Simulation summary

According to PBE, KLaRuO4 (I4mm) (+4.5% biaxial strain in the (001) plane, other dimensions held) has a DOS at the Fermi level of 1.147 states/eV per atom, a strain-induced change in total energy of 49.86 meV per atom and an average in-plane stress (tensile positive) of 10.22 GPa. According to PET-OMAD-S (machine-learned potential), CsCl-type ScAl (+4.5% biaxial strain in the (111) plane) has a minimum optical phonon frequency ω_min at the Γ point (imaginary modes negative) of 237.8 cm^-1. According to PBE, SnSi₅ (tin silicide) (Cmc2₁, orthorhombic) (on the lattice of GeSi5) has a calculated energy gap of 0.15 eV. According to MACE-MPA-0 (machine-learned potential), Mo₇Co intermetallic (Cmmm, orthorhombic) has an average volume per atom of 15.2 Å3/atom. According to PBEsol, a sheet of HfPtSSe3 (+3% biaxial strain in its plane) (remark: doubtful) has an electron affinity (EA) of 4.90 eV. At the LDA level, NaLaSn₂O₆ (sodium lanthanum tin oxide) (Fm-3m, cubic) shows an average volume per atom of 12.6 Å3/atom. According to PBE, Al₃PAsSb (P3m1, trigonal) (+2% uniaxial strain along [11-20], other dimensions held) has a calculated lowest direct bandgap of 0.439 eV. According to PET-OMAD-S (machine-learned potential), NbN (niobium(III) nitride) (I4₁md, tetragonal) has a minimum optical phonon frequency ω_min at the Γ point (imaginary modes negative) of 187.8 cm^-1. According to PET-OMat-S (machine-learned potential), Sr₃TiMoO₇ (strontium titanium molybdenum oxide) (I4mm, tetragonal) (-1.6% uniaxial strain along [100]) has a strain-induced change in total energy of 1.961 meV per atom and an axial stress under uniaxial loading (tensile positive) of -3.031 GPa. At the PBE level, TiVCo₂Si₂ (titanium vanadium cobalt silicide) (Pmc2₁, orthorhombic) (-1.2% uniaxial strain along [001]) shows an a of 3.648 Å, a unit-cell parameter b of 6.885 Å, a c lattice constant of 5.951 Å, a calculated density of 6.063 g/cm^3, a mean nearest-neighbor separation of 2.357 Å and a shortest center-to-vertex distance in the Co coordination polyhedron of 2.243 Å. At the RPBE level, AgBS₂ (I-42d, tetragonal) shows a calculated energy gap of 2.27 eV. At the PBE level, GePdNi₂Si₄ (Pm, monoclinic) shows a calculated density of 5.608 g/cm^3, a mean nearest-neighbor separation of 2.351 Å, an a of 5.270 Å, a unit-cell parameter b of 3.582 Å, a c lattice constant of 6.563 Å and a β (conventional cell) of 102.3 degrees. In the lab, unstrained SiO2 (P3121) shows a volume of 12.58 Å³/atom (diffraction). At the PET-MAD-S 1.6 (machine-learned potential) level, SiO₂ (silicon(IV) oxide) (Ima2, orthorhombic) (-1.6% biaxial strain in the (001) plane) shows an average volume per atom of 17.2 Å3/atom. Experiment gives unstrained Li2SiO3 (Cmc21) a refractive index of 1.587 (at 589 nm, in the basal plane). According to LDA, Li₂SiO₃ (dilithium metasilicate) (Cmc2₁, orthorhombic) (-1.6% biaxial strain in the (100) plane) has a minimum optical phonon frequency ω_min at the Γ point (imaginary modes negative) of 212.2 cm^-1, a mean clamped-ion dielectric constant of 2.757 and a n_avg (long-wavelength limit, mean over directions) of 1.661. According to HSE06@PBE, CaAl₂ZrO₆ (calcium aluminum zirconium oxide) (P4/mmm, tetragonal) has a calculated energy gap of 3.69 eV. At the PBE level, TiV₂NbO₈ (titanium vanadium niobium oxide) (C2/m, monoclinic) (+1% biaxial strain in the (010) plane) shows an a of 9.435 Å, a unit-cell parameter b of 5.883 Å, a c lattice constant of 4.719 Å, a calculated density of 4.699 g/cm^3, a mean nearest-neighbor separation of 1.961 Å and a shortest center-to-vertex distance in the V coordination polyhedron of 1.953 Å. According to PET-OMAD-S (machine-learned potential), TiMoCN (P3m1) has an elastic tensor component C44 of 124.5 GPa, a Poisson's ratio (Voigt–Reuss–Hill average) of 0.268, a longitudinal acoustic velocity (polycrystalline average) of 8.346 km/s, a shear sound speed (polycrystalline) of 4.699 km/s and a Debye temperature from elastic wave velocities of 722.4 K. At the optB88-vdW level, Pt2GeSi (Pmc21) (-0.75% biaxial strain in the (001) plane) shows a calculated energy gap of 0.00 eV. At the r2SCAN level, Ga3Al3As5Sb (Cm) (+2% biaxial strain in the (001) plane) shows an a of 21.56 Å, a unit-cell parameter b of 4.154 Å, a c lattice constant of 7.007 Å, a calculated density of 4.429 g/cm^3, a mean nearest-neighbor separation of 2.483 Å and a shortest center-to-vertex distance in the Sb coordination polyhedron of 2.598 Å. According to PBE, RbLiCu₂Te₂ (rubidium lithium copper telluride) (P-3m1, trigonal) has a calculated density of 5.268 g/cm^3, a mean nearest-neighbor separation of 2.845 Å, an a of 4.439 Å, a c lattice constant of 8.768 Å and an average distance from the Rb site to its 6 nearest neighbors of 3.658 Å. At the LDA level, ZrPtSi (F-43m) (-0.5% biaxial strain in the (001) plane) shows a strain-induced change in total energy of 0.706 meV per atom and an average in-plane stress (tensile positive) of -1.170 GPa. According to r2SCAN, Ga₄Al₃N₄Sb₃ (Cm, monoclinic) has a calculated energy gap of 0.00 eV. According to BLYP, a sheet of WAsBr (remark: doubtful) has an IP of 5.45 eV. In experiments on Al2O3 (corundum, R-3c) at ambient pressure, the highest zone-centre phonon is 751 cm⁻¹ (ceramic, Raman backscattering). According to rigid-ion Morse (force field), alpha-Al2O3 (R-3c) (at 10 GPa) (remark: without LO-TO splitting) has a highest phonon wavenumber at q = 0 (without LO–TO splitting) of 963 cm^-1.